According to DFT (PBE), RuS$_{2}$ [Pnnm] has a V/N of 16 Å3/atom. When RuS2 (Pa-3) is measured, the volume is 14.72 Å³/atom (diffraction).
According to DFT (PBEsol), ordered Hf$_{0.25}$Zr$_{0.75}$O$_{2}$ [I-42m] has a V/N of 11 Å3/atom.
According to r2SCAN meta-GGA, NbTe$_{4}$ [P4/mcc] has a V/N of 30 Å3/atom. Measurements on it find a volume of 27.67 Å³/atom (diffraction).
At the DFT (PBEsol) level, ordered Sn$_{0.5}$Si$_{0.5}$O$_{2}$ [Cmmm] (-1.5% biaxial strain in the (001) plane) shows a V/N of 10 Å3/atom.
At the PET-OMat-S (machine-learned potential) level, MoCoSi4 [R-3m] shows a V/N of 14 Å3/atom.
At the DFT (PBEsol) level, ordered Mg$_{0.5}$Zn$_{0.5}$O [P3m1] (+1.5% uniaxial strain along [0001]) shows a V/N of 12 Å3/atom.
According to DFT (PBEsol), ordered Sn$_{0.5}$Ge$_{0.5}$Se$_{2}$ [P-42$_{1}$m] has a V/N of 25 Å3/atom.
According to MACE-MPA-0 (machine-learned potential), ScYSi$_{2}$O$_{7}$ [C2] has a V/N of 13 Å3/atom.
At the MACE-MPA-0 (machine-learned potential) level, Ta$_{2}$W$_{3}$N$_{5}$ [Cm] shows a V/N of 10 Å3/atom.
According to DFT (PBE), ThCr2Si2-type BaPd2As2 [I4/mmm] has a V/N of 22 Å3/atom.
At the DFT-LDA level, AlAsO4 [I-4] shows a V/N of 15 Å3/atom. Experimentally, AlAsO4 (P3121) has a volume of 13.63 Å³/atom (293 K, diffraction).
At the DFT (PBEsol) level, Cd2VO4 [I4/mmm] (remark: doubtful) shows a V/N of 12 Å3/atom.
At the PBE+U level, zircon-type DyVO$_{4}$ shows a V/N of 14 Å3/atom. When it is measured, the volume is 13.34 Å³/atom (diffraction).
According to DFT-LDA, Mo$_{3}$VS$_{8}$ [Imm2] (+1.5% uniaxial strain along [001]) has a V/N of 17 Å3/atom.
According to rev-vdW-DF2, h-BN [P6$_{3}$/mmc] (+1.5% uniaxial strain along [1-100]) has a V/N of 9 Å3/atom. In the lab, unstrained BN (P63/mmc) shows a volume of 9.04 Å³/atom (diffraction).
According to MACE-MPA-0 (machine-learned potential), WSiO4 [I41md] has a V/N of 10 Å3/atom.